Compound; Symmetry; System; Theory; Remark; Result; experiment
boron nitride; P-6m2, No. 187; -; optB86b-vdW; -; "computed maximum bandgap in the neighbourhood of the Fermi energy 4.320 eV; computed energy of the lowest unoccupied state relative to the highest occupied state 4.320 eV"; optical gap 6.04 eV (deep-UV cryogenic micro-photoluminescence of the exciton)
Pt5HgP; P4/mmm; Fe substituting for Pt (12-fold site), 1 in 20; r2SCAN; -; energy of substitution 0.31 eV; -
CoFe; R-3m, No. 166; Rh-for-Fe substitution (RhFe), 1 in every 16 substituted; PBE; -; "DOS within ~0.4 eV of EF 1.181 states/eV per atom; spin polarisation near the Fermi level -45.56 %; largest atomic spin magnetic moment 2.530 μB"; -
α-lithium aluminum oxide; -; (11-20) slab, 5.6 Å thick film; r2SCAN+D4; doubtful: it includes the strain energy of another functional's geometry; surface energy σ 2.39 J m⁻²; -